Relaxed structures from a DFT study of C on Al's site in Y3Al5O12 (Ia-3d)

They can include metastable forms and reference structures, such as a clean host or a free molecule. Learned potentials proposed many of the starting structures, and made any amorphous part.

A periodic cell (Al19CO48Y12, charge -1), relaxed in r2SCAN with forces of up to 0.28 eV/Å left:
80
Lattice="6.0052 6.0052 -6.0052 6.0052 6.0052 6.0052 6.0052 -6.0052 -6.0052" pbc="T T T"
O 11.692 0.606 -10.21
Al 10.557 -0.01 -9.005
O 13.291 2.395 -8.612
O 9.405 1.195 -8.389
Al 12.045 2.991 -7.481
O 8.432 3.375 -7.183
O 7.738 -0.364 -6.639
O 6.611 -4.2 -6.395
O 11.422 1.755 -6.38
O 12.544 4.22 -6.272
Al 8.972 -1.499 -6.018
Al 5.985 -0.035 -5.975
Y 9.005 1.504 -6.012
Al 9.037 4.506 -5.963
Y 15.013 4.498 -5.978
Al 6.022 6.005 -5.978
O 6.556 1.749 -5.705
O 10.191 -0.366 -5.44
O 7.835 5.667 -5.378
O 13.759 6.361 -5.372
O 8.428 -2.664 -4.788
O 14.407 2.616 -4.798
O 9.655 3.355 -4.773
Y 6.022 -3.042 -4.495
Y 11.973 2.906 -4.485
Al 5.981 2.962 -4.539
O 6.39 -0.619 -4.223
O 12.356 0.587 -4.203
O 11.45 5.797 -4.171
O 8.645 1.187 -3.635
O 15.392 4.805 -3.627
O 9.619 7.222 -3.529
O 4.771 2.388 -3.386
O 7.216 3.526 -3.447
C 11.067 7.005 -3.435
O 13.335 8.47 -3.362
Al 3.042 -2.99 -2.995
Y 4.507 0.012 -3.02
Al 7.509 -0.004 -3.004
Y 10.503 -0.014 -2.971
Al 8.983 2.98 -2.967
Al 15 3.02 -3.027
Y 7.717 5.957 -2.968
Y 13.478 6.045 -3.019
O 13.177 3.645 -2.694
O 4.834 -2.423 -2.623
O 10.785 2.36 -2.607
O 8.614 -1.211 -2.36
O 2.611 1.233 -2.414
O 9.174 4.628 -2.222
O 11.528 6.75 -2.051
O 6.366 0.554 -1.808
O 5.693 5.372 -1.799
Al 11.993 3.034 -1.514
Y 6.039 3.051 -1.514
Y 12.034 9.029 -1.54
O 3.53 3.412 -1.263
O 8.337 2.496 -1.195
O 9.619 8.669 -1.185
O 4.198 -0.384 -0.657
O 10.221 0.344 -0.563
O 7.784 6.368 -0.547
O 11.429 4.226 -0.356
Y 3.013 1.504 -0.081
Al 5.949 0.043 -0.029
Al 9 1.47 0.044
Y 8.986 4.465 -0.049
Al 6.007 5.932 0.013
Al 9.027 7.488 -0.011
O 5.311 1.821 0.159
O 6.56 4.137 0.425
O 11.426 10.219 0.363
O 10.242 6.359 0.583
O 9.659 2.618 1.213
Al 5.897 2.764 1.583
O 8.685 4.808 2.432
O 4.775 3.725 2.649
Al 3.046 3.033 3.031
Al 7.51 5.986 3
O 6.396 5.419 4.243
